Relaxed structures from a DFT study of Pd on Zr's site in Pb2ZrTiO6 (R3m)

They can include metastable forms and reference structures, such as a clean host or a free molecule. Learned potentials proposed many of the starting structures, and made any amorphous part.

A periodic cell (O36Pb12PdTi6Zr5, charge +4, net moment 2 μB), relaxed in HSE06 with forces of up to 0.15 eV/Å left:
60
Lattice="5.7339 -6.621 -4.7477 -2.867 8.2762 -4.7477 5.7339 6.621 4.7477" pbc="T T T"
O 4.401 2.231 -7.755
O 1.591 2.76 -7.62
Pb 3.014 4.84 -7.204
Ti 2.842 1.61 -6.228
O 4.179 0.64 -5.361
O 3.099 3.345 -5.424
O 4.212 5.883 -5.353
O 5.962 -1.748 -5.321
O 7.022 5.563 -5.314
O 1.25 5.626 -5.178
Pb 5.734 3.339 -4.951
Pb 2.92 -1.581 -4.803
Pb 0.086 3.234 -4.819
Zr 5.768 -0.096 -3.901
Zr 2.958 4.974 -3.857
Zr 8.622 4.989 -3.886
O 4.484 -1.383 -2.87
O 1.883 -0.242 -2.895
O 5.001 1.532 -2.851
O 1.792 3.476 -2.935
O -1.205 4.24 -2.853
O 4.557 4.313 -2.862
O 8.355 6.73 -2.866
O 1.466 9.487 -2.914
O 7.381 -0.686 -2.82
O 7.189 3.858 -2.82
O 2.687 6.723 -2.808
O 4.255 8.964 -2.793
Pb 8.591 1.721 -2.5
Pb 5.782 6.679 -2.52
Pb -0.025 6.837 -2.534
Pb 2.666 11.42 -2.365
Pb 2.893 1.655 -2.272
Ti -0.143 3.312 -1.514
Ti 5.799 3.452 -1.516
Ti 2.894 -1.78 -1.443
Ti 8.577 -1.528 -1.436
Ti 2.959 8.163 -1.414
O 1.368 2.126 -0.655
O 3.184 0.082 -0.598
O 6.981 2.313 -0.586
O 4.024 2.684 -0.597
O 7.09 7.647 -0.576
O 2.985 9.933 -0.554
O 8.716 -0.044 -0.457
O 9.931 2.669 -0.539
O 5.924 4.954 -0.509
O 4.231 7.338 -0.464
O 1.344 7.616 -0.516
O 4.218 12.637 -0.517
Pb 0.044 0.069 -0.064
Pb 5.653 0.086 -0.115
Pb 2.847 4.833 -0.099
Pd 2.803 1.653 0.679
Zr 8.501 1.721 0.924
Zr 5.739 6.621 0.956
O 2.381 3.253 1.718
O 8.151 3.506 1.914
O 4.395 5.414 1.93
O 5.417 8.327 1.913

A periodic cell (O36Pb12PdTi6Zr5, charge +3, net moment 1 μB), relaxed in HSE06 with forces of up to 0.11 eV/Å left:
60
Lattice="5.7339 -6.621 -4.7477 -2.867 8.2762 -4.7477 5.7339 6.621 4.7477" pbc="T T T"
O 4.482 2.151 -7.767
Ti 2.771 1.64 -6.242
O 4.226 0.614 -5.434
O 3.099 3.278 -5.409
O 5.947 -1.738 -5.31
O 7.038 5.633 -5.268
O 4.249 5.841 -5.302
O 1.285 5.644 -5.195
Pb 5.724 3.388 -4.876
Pb 2.905 -1.549 -4.802
Pb 0.069 3.267 -4.783
Zr 5.699 -0.081 -3.865
Zr 2.946 4.953 -3.871
Zr 8.677 5 -3.906
O 1.785 3.459 -2.952
O 1.447 9.199 -2.983
O 4.324 -1.151 -2.886
O 1.781 -0.207 -2.901
O 5.023 1.641 -2.889
O -1.154 4.282 -2.866
O 8.346 6.698 -2.887
O 7.297 9.185 -2.871
O 7.288 -0.77 -2.808
O 7.188 3.872 -2.802
O 4.548 4.335 -2.845
O 2.545 6.66 -2.794
O 4.232 8.925 -2.823
Pb 5.839 6.703 -2.569
Pb 5.974 -3.357 -2.517
Pb 8.588 1.673 -2.459
Pb 2.569 11.403 -2.502
Pb 0.118 7.027 -2.395
Pb 2.886 1.641 -2.279
Ti 2.93 -1.798 -1.474
Ti -0.128 3.305 -1.498
Ti 5.816 3.453 -1.514
Ti 8.604 -1.549 -1.422
Ti 2.965 8.237 -1.416
O 3.131 0.089 -0.647
O 1.372 2.2 -0.629
O 6.99 2.315 -0.563
O 4.045 2.631 -0.592
O 7.085 7.62 -0.572
O 8.698 -0.033 -0.469
O 9.928 2.646 -0.544
O 5.884 4.934 -0.464
O 4.221 7.369 -0.502
O 1.325 7.62 -0.522
O 2.953 9.913 -0.546
O 4.234 12.635 -0.526
Pb 0.067 -0.016 -0.11
Pb 5.636 0.079 -0.085
Pb 2.825 4.8 -0.042
Pd 2.844 1.611 0.672
Zr 8.544 1.708 0.939
Zr 5.677 6.637 0.931
O 2.648 3.229 1.78
O 8.31 3.468 1.921
O 5.384 8.381 1.889
O 4.3 5.596 1.972

A periodic cell (O36Pb12PdTi6Zr5, charge +2, net moment 2 μB), relaxed in HSE06 with forces of up to 0.18 eV/Å left:
60
Lattice="5.7339 -6.621 -4.7477 -2.867 8.2762 -4.7477 5.7339 6.621 4.7477" pbc="T T T"
O 2.983 0.205 -7.697
O 4.33 2.659 -7.723
Ti 2.764 1.622 -6.147
O 4.328 0.913 -5.353
O 7.18 5.774 -5.358
O 2.798 3.307 -5.28
O 4.358 5.706 -5.332
O 1.454 5.949 -5.284
O 5.611 -1.703 -5.247
Pb 5.65 3.335 -4.794
Pb 2.941 -1.628 -4.747
Zr 5.792 -0.001 -3.857
Zr 2.815 4.982 -3.877
Zr 8.601 5.027 -3.902
O 1.369 9.044 -3.062
O 3.056 -3.182 -2.861
O 7.224 -1.034 -2.853
O 5.796 1.794 -2.9
O 4.361 4.155 -2.872
O 2.983 6.786 -2.873
O 7.308 9.079 -2.858
O 4.176 -0.68 -2.847
O 1.287 4.146 -2.844
O 7.05 4.228 -2.826
O 4.081 9.295 -2.835
Pb 2.915 1.531 -2.498
Pb 8.785 1.817 -2.466
Pb 5.651 6.324 -2.472
Pb -0.039 6.943 -2.506
Pb 5.824 -3.313 -2.433
Pb 2.504 11.184 -2.404
Ti 2.809 -1.804 -1.53
Ti 5.797 3.249 -1.502
Ti 0.06 3.389 -1.473
Ti 8.588 -1.524 -1.417
Ti 2.94 8.143 -1.43
O 4.359 2.319 -0.625
O 10.112 2.329 -0.553
O 7.224 2.555 -0.56
O 1.456 7.387 -0.61
O 2.719 9.893 -0.561
O 4.383 12.261 -0.559
O 2.506 0.057 -0.549
O 1.456 2.577 -0.507
O 5.612 4.925 -0.547
O 7.233 7.376 -0.497
O 4.299 7.488 -0.495
O 8.51 -0.047 -0.425
Pb 5.687 0.025 -0.067
Pb 2.922 4.876 -0.023
Pb 0.165 0.259 0.115
Pb 5.712 9.885 0.053
Pd 2.878 1.666 0.627
Zr 8.609 1.666 0.913
Zr 5.731 6.516 0.96
O 3.197 3.244 1.702
O 7.238 5.633 1.888
O 4.141 5.777 1.933
O 5.768 8.313 1.884
O 4.273 10.579 1.903

A periodic cell (O36Pb12PdTi6Zr5, charge +1, net moment 1 μB), relaxed in HSE06 with forces of up to 0.18 eV/Å left:
60
Lattice="5.7339 -6.621 -4.7477 -2.867 8.2762 -4.7477 5.7339 6.621 4.7477" pbc="T T T"
O 4.38 2.505 -7.76
Pb 2.97 4.889 -7.174
Ti 2.737 1.615 -6.177
O 7.155 5.739 -5.357
O 5.673 -1.698 -5.253
O 4.318 0.904 -5.349
O 2.869 3.318 -5.29
O 4.342 5.75 -5.334
O 1.475 5.875 -5.308
Pb 5.626 3.324 -4.777
Pb 2.978 -1.652 -4.739
Zr 5.811 0.004 -3.886
Zr 2.796 4.976 -3.872
Zr 8.602 5.033 -3.878
O 1.406 9.141 -3.047
O 7.259 -0.983 -2.863
O 4.216 -0.723 -2.896
O 5.739 1.791 -2.885
O 1.296 4.098 -2.857
O 4.386 4.201 -2.88
O 2.934 6.789 -2.882
O 8.635 6.768 -2.859
O 2.99 -3.17 -2.842
O 7.067 4.184 -2.822
O 7.299 9.114 -2.817
O 4.104 9.229 -2.837
Pb 2.943 1.462 -2.501
Pb 5.678 6.312 -2.483
Pb -0.103 7.018 -2.521
Pb 8.8 1.851 -2.443
Pb 2.416 11.19 -2.402
Ti 2.831 -1.756 -1.494
Ti 5.79 3.243 -1.486
Ti 0.051 3.375 -1.455
Ti 8.571 -1.518 -1.427
Ti 2.959 8.149 -1.449
O 2.793 0.041 -0.59
O 4.322 2.433 -0.602
O 5.658 4.954 -0.552
O 1.439 7.45 -0.622
O 2.773 9.917 -0.579
O 1.423 2.505 -0.526
O 7.177 2.52 -0.541
O 10.031 2.455 -0.546
O 7.207 7.436 -0.471
O 4.28 7.453 -0.499
O 4.383 12.378 -0.488
O 8.559 -0.03 -0.448
Pb 5.672 0.023 -0.065
Pb 0.121 0.146 -0.024
Pb 2.928 4.85 -0.025
Pb 5.702 9.882 0.06
Pd 2.881 1.654 0.614
Zr 8.612 1.665 0.95
Zr 5.736 6.52 0.958
O 3.071 3.238 1.723
O 4.178 5.696 1.919
O 7.273 5.723 1.916
O 5.685 8.311 1.894
O 4.286 10.605 1.89

A periodic cell (O36Pb12PdTi6Zr5), relaxed in HSE06:
60
Lattice="5.7339 -6.621 -4.7477 -2.867 8.2762 -4.7477 5.7339 6.621 4.7477" pbc="T T T"
O 4.361 2.488 -7.747
Ti 2.764 1.608 -6.166
O 4.304 0.874 -5.332
O 2.901 3.311 -5.295
O 4.343 5.76 -5.307
O 7.128 5.753 -5.293
O 1.452 5.862 -5.274
O 5.681 -1.705 -5.237
Pb 5.705 3.349 -4.775
Pb 2.955 -1.668 -4.728
Zr 5.801 0.009 -3.872
Zr 2.813 4.959 -3.865
Zr 8.602 5.034 -3.889
O 1.398 9.11 -3.007
O 4.201 -0.743 -2.881
O 5.714 1.782 -2.858
O 4.411 4.202 -2.856
O 2.907 6.755 -2.871
O 7.252 -0.941 -2.844
O 1.311 4.091 -2.845
O 7.093 4.127 -2.829
O 8.619 6.761 -2.844
O 4.17 9.123 -2.822
O 7.309 9.112 -2.831
Pb 6.007 -3.439 -2.468
Pb 2.898 1.415 -2.493
Pb 5.638 6.377 -2.461
Pb -0.032 6.999 -2.507
Pb 2.545 11.367 -2.505
Pb 8.702 1.885 -2.417
Ti 2.865 -1.76 -1.473
Ti 5.752 3.259 -1.477
Ti 0.031 3.361 -1.455
Ti 8.594 -1.541 -1.405
Ti 2.955 8.226 -1.425
O 2.87 0.039 -0.574
O 5.703 4.969 -0.553
O 1.428 7.473 -0.595
O 2.821 9.91 -0.556
O 8.588 -0.029 -0.455
O 1.405 2.479 -0.509
O 4.317 2.494 -0.529
O 7.171 2.513 -0.538
O 10.024 2.471 -0.545
O 4.284 7.462 -0.497
O 7.2 7.457 -0.468
O 4.376 12.407 -0.472
Pb 5.644 -0.004 -0.01
Pb 0.091 0.122 -0.003
Pb 2.882 4.827 0.023
Pb 5.7 9.9 0.065
Pd 2.872 1.655 0.65
Zr 8.604 1.657 0.96
Zr 5.721 6.541 0.954
O 2.888 3.25 1.771
O 8.653 3.449 1.912
O 4.198 5.657 1.922
O 7.272 5.785 1.932
O 5.699 8.329 1.897
O 4.299 10.614 1.906

A periodic cell (O36Pb12PdTi6Zr5, charge -1, net moment 1 μB), relaxed in HSE06 with forces of up to 0.14 eV/Å left:
60
Lattice="5.7339 -6.621 -4.7477 -2.867 8.2762 -4.7477 5.7339 6.621 4.7477" pbc="T T T"
O 4.04 2.438 -7.555
Ti 2.935 1.669 -6.215
O 5.71 -1.704 -5.273
O 4.27 0.834 -5.28
O 2.766 3.3 -5.263
O 4.31 5.734 -5.327
O 1.435 5.839 -5.281
O 7.128 5.756 -5.325
Pb 5.814 3.33 -4.759
Pb 5.744 -6.506 -4.722
Pb 2.929 -1.6 -4.714
Pb 0.146 3.249 -4.726
Zr 5.8 -0.005 -3.877
Zr 8.671 4.981 -3.923
Zr 2.903 4.978 -3.847
O 1.364 9.055 -2.971
O 7.26 -0.981 -2.868
O 4.23 -0.786 -2.87
O 5.801 1.749 -2.913
O 1.322 4.121 -2.862
O 4.393 4.09 -2.871
O 7.108 4.095 -2.907
O 2.768 6.75 -2.862
O 4.124 9.083 -2.865
O 8.48 6.68 -2.848
O 7.113 8.99 -2.849
Pb 6.008 6.666 -2.467
Pb 0.19 6.885 -2.511
Pb 5.937 -3.377 -2.427
Pb 2.954 1.524 -2.411
Pb 8.684 1.86 -2.431
Ti 2.857 -1.743 -1.47
Ti 0.026 3.346 -1.469
Ti 5.766 3.346 -1.516
Ti 2.982 8.23 -1.458
Ti 8.593 -1.562 -1.442
O 2.851 0 -0.566
O 4.424 2.451 -0.636
O 7.23 2.514 -0.599
O 5.747 4.95 -0.554
O 1.421 7.447 -0.606
O 2.769 9.909 -0.583
O 8.581 -0.046 -0.508
O 10.064 2.418 -0.543
O 1.412 2.497 -0.538
O 7.14 7.426 -0.545
O 4.272 7.478 -0.504
O 4.365 12.417 -0.483
Pb 5.573 0.071 -0.031
Pb 2.886 4.81 0.022
Pd 2.799 1.619 0.696
Zr 8.543 1.695 0.912
Zr 5.755 6.566 0.916
O 2.914 3.273 1.793
O 8.655 3.435 1.903
O 4.21 5.667 1.899
O 7.284 5.761 1.896
O 5.766 8.339 1.876
O 4.306 10.596 1.915
Pb 5.333 3.118 2.221

A periodic cell (O36Pb12PdTi6Zr5, charge -2, net moment 2 μB), relaxed in HSE06 with forces of up to 0.10 eV/Å left:
60
Lattice="5.7339 -6.621 -4.7477 -2.867 8.2762 -4.7477 5.7339 6.621 4.7477" pbc="T T T"
O 4.08 2.425 -7.549
Ti 2.939 1.681 -6.241
O 5.672 -1.652 -5.321
O 4.297 0.862 -5.291
O 2.771 3.306 -5.294
O 4.318 5.747 -5.309
O 1.473 5.803 -5.343
O 7.174 5.834 -5.301
Pb 0.062 3.282 -4.752
Pb 5.761 -6.533 -4.706
Pb 2.915 -1.643 -4.731
Pb 5.762 3.315 -4.717
Zr 5.763 -0.009 -3.875
Zr 2.871 4.971 -3.855
Zr 8.636 4.978 -3.895
O 4.232 -0.858 -2.904
O 7.224 -0.949 -2.869
O 5.791 1.752 -2.902
O 4.352 4.037 -2.881
O 7.058 4.136 -2.907
O 1.287 4.152 -2.9
O 2.832 6.707 -2.861
O 8.551 6.696 -2.859
O 7.154 8.985 -2.884
O 4.19 9.058 -2.867
O 1.541 8.986 -2.828
Pb 0.134 6.866 -2.46
Pb 2.517 11.408 -2.501
Pb 5.769 -3.307 -2.395
Pb 8.708 1.672 -2.425
Pb 5.9 6.7 -2.433
Pb 2.884 1.61 -2.308
Ti 2.822 -1.719 -1.497
Ti 8.595 -1.652 -1.471
Ti 5.76 3.327 -1.505
Ti -0.002 3.366 -1.503
Ti 2.912 8.263 -1.486
O 2.873 -0.081 -0.615
O 8.576 0.005 -0.579
O 10.051 2.435 -0.583
O 4.406 2.453 -0.595
O 7.201 2.52 -0.593
O 1.388 2.551 -0.632
O 5.707 4.949 -0.561
O 1.447 7.413 -0.573
O 7.154 7.415 -0.579
O 4.308 7.479 -0.561
O 2.79 9.923 -0.573
O 4.364 12.371 -0.515
Pb 5.562 0.057 0.007
Pb 2.887 4.867 0.051
Pd 2.817 1.656 0.799
Zr 8.555 1.656 0.862
Zr 5.762 6.597 0.874
O 8.681 3.404 1.847
O 5.765 8.365 1.839
O 3.011 3.486 1.931
O 7.264 5.715 1.872
O 4.198 5.825 1.883
O 4.314 10.613 1.865

A periodic cell (O36Pb12PdTi6Zr5, charge -3, net moment 1 μB), relaxed in HSE06 with forces of up to 0.11 eV/Å left:
60
Lattice="5.7339 -6.621 -4.7477 -2.867 8.2762 -4.7477 5.7339 6.621 4.7477" pbc="T T T"
O 3.037 0.104 -7.642
O 3.703 2.744 -7.593
Ti 2.827 1.71 -6.21
O 5.625 -1.617 -5.395
O 4.329 5.709 -5.354
O 1.482 5.803 -5.382
O 4.276 0.891 -5.342
O 7.155 5.87 -5.263
O 2.698 3.269 -5.221
Pb 5.783 -6.45 -4.728
Pb 2.903 -1.59 -4.744
Pb 5.71 3.342 -4.711
Zr 5.798 0.017 -3.93
Zr 2.853 5.023 -3.886
Zr 8.591 5.001 -3.924
O 4.264 -0.865 -2.969
O 7.208 -0.974 -2.918
O 5.821 1.751 -2.922
O 4.355 4.099 -2.905
O 7.073 4.149 -2.894
O 1.258 4.221 -2.922
O 2.825 6.75 -2.888
O 7.07 8.837 -2.925
O 1.92 9.247 -2.934
Pd -0.059 9.385 -2.895
O 4.367 8.989 -2.778
Pb 5.784 -3.193 -2.481
Pb 8.691 1.562 -2.46
Pb -0.113 6.542 -2.488
Pb 5.701 6.869 -2.499
Pb 2.873 1.619 -2.208
Ti -0.032 3.329 -1.567
Ti 2.824 -1.726 -1.528
Ti 8.622 -1.661 -1.514
Ti 5.796 3.379 -1.516
Ti 2.881 8.25 -1.502
O 4.412 2.502 -0.681
O 1.39 2.635 -0.68
O 2.989 -0.099 -0.649
O 8.524 0.031 -0.632
O 10.081 2.395 -0.597
O 7.179 2.523 -0.573
O 7.121 7.394 -0.616
O 1.426 7.478 -0.626
O 4.317 7.483 -0.559
O 2.825 9.946 -0.572
O 5.688 4.925 -0.493
O 4.399 12.376 -0.526
Pb 5.399 0.145 -0.17
Pb 2.896 4.501 -0.04
Pb 5.741 9.929 -0.046
Zr 8.532 1.647 0.829
Zr 5.715 6.589 0.862
O 8.69 3.403 1.813
O 5.737 8.402 1.815
O 4.324 10.684 1.84
O 3.096 3.486 1.941
O 7.277 5.745 1.855
O 4.204 5.893 1.948
Pb 5.471 3.144 2.183

A periodic cell (O36Pb12PdTi6Zr5, charge -4), relaxed in HSE06 with forces of up to 0.12 eV/Å left:
60
Lattice="5.7339 -6.621 -4.7477 -2.867 8.2762 -4.7477 5.7339 6.621 4.7477" pbc="T T T"
O 3.086 0.132 -7.663
O 3.563 2.83 -7.606
Ti 2.802 1.721 -6.239
O 1.489 5.804 -5.377
O 5.645 -1.744 -5.251
O 4.269 0.822 -5.32
O 4.35 5.654 -5.343
O 7.146 5.845 -5.237
O 2.675 3.195 -5.149
Pb 2.957 -1.534 -4.796
Pb 5.755 3.383 -4.823
Zr 5.826 0.05 -3.936
Zr 2.855 5.015 -3.879
Zr 8.613 5.018 -3.915
O 3.064 -3.222 -2.953
O 4.269 -0.827 -2.956
O 7.199 -0.926 -2.857
O 5.849 1.771 -2.898
O 4.319 4.091 -2.873
O 1.29 4.163 -2.893
O 2.869 6.754 -2.882
O 1.809 9.211 -2.908
O 7.08 4.262 -2.802
O 6.968 8.808 -2.786
O 4.266 9.131 -2.769
Pd -0.187 9.423 -2.839
Pb 5.749 -3.09 -2.533
Pb 8.755 1.528 -2.455
Pb -0.152 6.807 -2.539
Pb 5.733 6.772 -2.497
Pb 2.891 1.65 -2.324
Ti 2.829 -1.756 -1.567
Ti -0.014 3.388 -1.566
Ti 8.617 -1.658 -1.5
Ti 5.827 3.357 -1.546
Ti 2.889 8.245 -1.529
O 2.935 -0.113 -0.73
O 1.402 2.527 -0.719
O 4.39 2.471 -0.698
O 8.483 0.006 -0.568
O 10.127 2.297 -0.608
O 7.17 7.27 -0.626
O 1.44 7.464 -0.609
O 4.338 7.519 -0.578
O 7.173 2.555 -0.544
O 5.571 4.906 -0.491
O 2.743 9.945 -0.537
O 4.411 12.323 -0.545
Pb 5.317 0.212 -0.183
Pb 0.245 0.33 -0.116
Pb 2.939 4.434 -0.1
Pb 5.766 9.895 -0.045
Zr 8.553 1.614 0.846
Zr 5.725 6.553 0.849
O 7.262 5.669 1.823
O 5.793 8.359 1.77
O 3.13 3.566 1.923
O 4.301 10.603 1.87
O 4.211 5.971 2.006
Pb 5.486 3.089 2.197

A periodic cell (O36Pb12PdTi6Zr5, charge +2), relaxed in HSE06:
60
Lattice="5.7339 -6.621 -4.7477 -2.867 8.2762 -4.7477 5.7339 6.621 4.7477" pbc="T T T"
O 4.336 2.55 -7.761
Ti 2.723 1.631 -6.181
O 7.276 5.698 -5.5
O 4.332 0.919 -5.35
O 2.84 3.32 -5.259
O 4.414 5.699 -5.319
O 1.51 5.926 -5.306
O 5.614 -1.723 -5.213
Pb 2.989 -1.617 -4.771
Pb 5.549 3.31 -4.772
Zr 5.808 -0.012 -3.871
Zr 2.799 4.999 -3.864
Zr 8.617 5.02 -3.862
O 1.353 9.085 -3.009
O 3.09 -3.134 -2.874
O 4.206 -0.664 -2.862
O 5.78 1.793 -2.903
O 4.354 4.185 -2.858
O 8.661 6.774 -2.876
O 3.036 6.857 -2.915
O 7.236 -1.015 -2.815
O 1.286 4.164 -2.833
O 7.036 4.255 -2.832
O 7.243 9.113 -2.787
O 3.932 9.635 -2.826
Pb 2.933 1.468 -2.507
Pb 8.826 1.823 -2.487
Pb 5.693 6.312 -2.481
Pb -0.165 7.003 -2.543
Pb 5.798 -3.391 -2.434
Pb 2.344 10.987 -2.277
Ti 2.814 -1.771 -1.512
Ti 5.812 3.242 -1.497
Ti 0.073 3.388 -1.462
Ti 8.539 -1.5 -1.448
Ti 2.917 8.077 -1.412
O 2.735 0.027 -0.559
O 4.368 2.356 -0.598
O 7.229 2.559 -0.599
O 1.492 7.32 -0.601
O 10.046 2.409 -0.539
O 1.449 2.526 -0.53
O 5.617 4.933 -0.525
O 7.226 7.412 -0.471
O 4.316 7.468 -0.52
O 2.701 9.829 -0.492
O 4.405 12.279 -0.534
O 8.51 -0.071 -0.376
Pb 5.597 0.009 -0.143
Pb 0.117 0.166 -0.057
Pb 3.009 4.842 -0.047
Pb 5.73 9.895 0.041
Pd 2.88 1.647 0.617
Zr 8.637 1.725 0.891
Zr 5.744 6.515 0.967
O 3.244 3.231 1.702
O 7.264 5.697 1.932
O 4.142 5.787 1.915
O 5.714 8.332 1.883
O 4.276 10.603 1.909

A periodic cell (O36Pb12PdTi6Zr5, charge +4), relaxed in HSE06 with forces of up to 0.13 eV/Å left:
60
Lattice="5.7339 -6.621 -4.7477 -2.867 8.2762 -4.7477 5.7339 6.621 4.7477" pbc="T T T"
O 1.568 2.612 -7.572
Ti 2.728 1.658 -6.309
O 4.379 0.566 -5.57
O 3.145 3.276 -5.402
O 6.012 -1.776 -5.265
O 1.297 5.566 -5.328
O 7.046 5.638 -5.259
O 4.249 5.886 -5.249
Pb 2.899 -1.582 -4.832
Pb 0.048 3.262 -4.776
Pb 5.712 3.45 -4.836
Zr 5.717 -0.088 -3.864
Zr 2.877 4.876 -3.922
Zr 8.701 5.055 -3.881
O -1.203 8.689 -3.062
O 1.765 3.396 -2.955
O 4.326 -1.154 -2.917
O 1.767 -0.229 -2.878
O 4.99 1.627 -2.923
O 8.324 6.736 -2.882
O 1.42 9.096 -2.926
O 7.303 -0.761 -2.782
O 7.17 3.909 -2.783
O -1.144 4.31 -2.832
O 4.502 4.381 -2.823
O 2.121 6.467 -2.813
O 4.218 8.85 -2.835
Pb 5.798 6.639 -2.572
Pb 5.96 -3.352 -2.543
Pb 8.594 1.706 -2.467
Pb 2.883 1.612 -2.285
Pb 0.226 7.234 -2.288
Ti 2.924 -1.815 -1.521
Ti -0.129 3.324 -1.495
Ti 5.8 3.455 -1.494
Ti 8.569 -1.526 -1.399
Ti 3.016 8.364 -1.362
O 3.166 0.077 -0.658
O 1.418 2.18 -0.615
O 6.977 2.296 -0.564
O 4.082 2.623 -0.583
O 8.704 -0.011 -0.462
O 9.927 2.667 -0.517
O 4.254 7.361 -0.53
O 7.15 7.618 -0.545
O 1.381 7.659 -0.466
O 3.048 9.913 -0.464
O 4.247 12.657 -0.502
O 5.894 4.926 -0.442
Pb 0.102 -0.025 -0.179
Pb 5.649 0.113 -0.145
Pb 2.8 4.8 -0.088
Pd 2.868 1.59 0.67
Zr 8.528 1.704 0.936
Zr 5.681 6.648 0.928
O 2.704 3.209 1.792
O 8.261 3.479 1.876
O 5.36 8.367 1.915
O 4.347 5.567 1.997
Pb 5.301 3.283 2.204

A periodic cell (O36Pb12PdTi6Zr5, charge +5, net moment 1 μB), relaxed in DD-RSH-CAM with forces of up to 0.13 eV/Å left:
60
Lattice="5.7339 -6.621 -4.7477 -2.867 8.2762 -4.7477 5.7339 6.621 4.7477" pbc="T T T"
O 3.947 3.108 -7.79
O 2.986 0.191 -7.6
Pb 3.425 5.009 -6.917
Ti 2.734 1.607 -6.254
O 2.692 3.498 -5.465
O 1.88 6.229 -5.507
O 4.308 1.051 -5.396
O 7.294 5.895 -5.366
O 5.574 -1.689 -5.328
O 4.576 5.568 -5.229
Pb 2.95 -1.697 -4.886
Pb 5.835 3.207 -4.904
Pb 2.24 8.148 -4.509
Zr 8.651 5.068 -3.971
Zr 5.735 0.027 -3.878
Zr 2.858 4.869 -3.8
O 3.871 9.059 -3.195
O 1.198 4.145 -2.977
O 3.966 -0.463 -2.931
O 7.001 4.251 -2.888
O 2.717 6.733 -2.902
O 3.011 -3.153 -2.849
O 6.891 -1.321 -2.793
O 5.831 1.736 -2.848
O 7.012 8.891 -2.846
O 1.117 9.047 -2.808
O 4.147 3.802 -2.72
Pb 8.785 1.746 -2.517
Pb -0.144 6.676 -2.469
Pb 5.762 6.735 -2.528
Pb 3.139 1.609 -2.336
Ti 2.692 -1.732 -1.625
Ti -0.074 3.382 -1.604
Ti 5.963 3.397 -1.628
Ti 8.753 -1.542 -1.418
Ti 2.865 8.197 -1.394
O 1.647 2.484 -0.787
O 8.61 -0.012 -0.558
O 7.312 2.682 -0.619
O 4.311 7.493 -0.64
O 2.784 9.893 -0.596
O 10.135 2.389 -0.528
O 5.58 4.871 -0.538
O 1.478 7.387 -0.467
O 7.206 7.404 -0.521
O 2.892 -0.099 -0.356
O 4.449 1.898 -0.404
O 4.544 12.273 -0.426
Pb -0.042 0.285 -0.111
Pb 2.894 4.867 -0.116
Pb 5.715 9.864 -0.091
Pd 2.769 1.653 0.686
Zr 8.522 1.686 0.842
Zr 5.719 6.533 0.909
O 2.898 3.309 1.658
O 4.018 5.787 1.818
O 5.609 8.324 1.828
O 4.24 10.621 1.962
Pb 5.401 3.022 2.081
O 7.094 5.652 2.065

A periodic cell (O36Pb12PdTi6Zr5, charge +4, net moment 2 μB), relaxed in DD-RSH-CAM with forces of up to 0.12 eV/Å left:
60
Lattice="5.7339 -6.621 -4.7477 -2.867 8.2762 -4.7477 5.7339 6.621 4.7477" pbc="T T T"
O 4.362 2.224 -7.835
Pb 3.095 4.891 -7.161
Ti 2.824 1.612 -6.266
O 3.087 3.366 -5.485
O 4.183 0.648 -5.41
O 4.207 5.876 -5.38
O 5.955 -1.749 -5.331
O 7.004 5.633 -5.268
O 1.261 5.669 -5.136
Pb 5.803 3.346 -4.912
Pb 2.865 -1.561 -4.763
Pb 0.151 3.249 -4.776
Zr 5.764 -0.102 -3.91
Zr 8.61 4.953 -3.869
Zr 3.003 4.991 -3.84
O 1.853 3.468 -2.991
O 1.852 -0.226 -2.944
O 4.99 1.523 -2.895
O 4.591 4.318 -2.853
O 8.392 6.723 -2.88
O 1.324 9.319 -2.941
O 7.277 9.254 -2.886
O 4.457 -1.34 -2.831
O 7.334 -0.724 -2.82
O 7.183 3.873 -2.802
O -1.201 4.259 -2.837
O 2.75 6.731 -2.813
O 4.184 9.027 -2.792
Pb 8.523 1.724 -2.451
Pb -0.075 6.742 -2.48
Pb 5.803 6.713 -2.493
Pb 2.904 1.645 -2.3
Pb 2.874 11.503 -2.336
Ti -0.169 3.277 -1.498
Ti 5.759 3.462 -1.463
Ti 2.957 -1.777 -1.44
Ti 8.636 -1.505 -1.424
Ti 2.973 8.177 -1.39
O 3.151 0.067 -0.656
O 1.388 2.157 -0.693
O 6.987 2.333 -0.598
O 4.045 2.659 -0.632
O 7.11 7.646 -0.596
O 4.193 12.576 -0.592
O 9.929 2.633 -0.541
O 5.896 4.951 -0.456
O 4.269 7.374 -0.479
O 1.361 7.586 -0.522
O 2.906 9.911 -0.53
O 8.639 -0.031 -0.437
Pb 0.026 0.019 -0.054
Pb 5.709 0.034 -0.12
Pb 2.818 4.822 -0.058
Pd 2.766 1.622 0.628
Zr 8.525 1.706 0.949
Zr 5.689 6.657 0.968
O 2.394 3.206 1.685
O 8.246 3.5 1.911
O 5.452 8.397 1.899
O 4.317 5.57 1.986
